First-principles data

## WMo2C3 (P-6m2)
PET-OMAD-S (machine-learned potential) results
remark: without LO-TO splitting
highest zone-center phonon: 724 cm-1

## ferroelectric LiNbO3 (R3c)
HSE06@PBE results
theoretical band gap: 5.5 eV
expt.: optical gap = 3.91 eV (UV absorption edge at an absorption coefficient of 20 cm-1)

## Cd2Zn3S4Se (R3m)
DFT-PBE results
volume: 23 Å³/atom

## Al5GaN6 (P31m)
DFT-PBE results
lowest optical phonon at the zone centre (negative if imaginary): 201.8 cm⁻¹
mean electronic relative permittivity: 4.755
long-wavelength refractive index (mean over directions): 2.181
birefringence (extraordinary less ordinary index): 0.046